{"formula": "La2GeI2", "sg": "R-3m", "xc": "r²SCAN+rVV10", "computed band gap [eV]": 0.59}
{"formula": "cubic ZrBaO3", "case": "under uniaxial strain of -0.8% in the [110] direction", "expt.": "unstrained ZrBaO3 (cubic perovskite, Pm-3m): smallest direct gap 4.86 eV (UV-visible transmittance)", "xc": "vdW-DF-cx", "computed smallest direct gap [eV]": 3.270}
{"formula": "SnGeO4", "sg": "Cmmm", "case": "sheared by +1.8% between the [001] and [010] axes", "xc": "MACE-MPA-0 (machine-learned potential)", "remark": "without LO-TO splitting", "highest zone-center phonon frequency [cm-1]": 733}
{"formula": "MoW2N3", "sg": "Imm2", "case": "biaxial ε∥ = +1.2%, (001) plane", "xc": "DFT-PBEsol", "computed band gap [eV]": 0.00}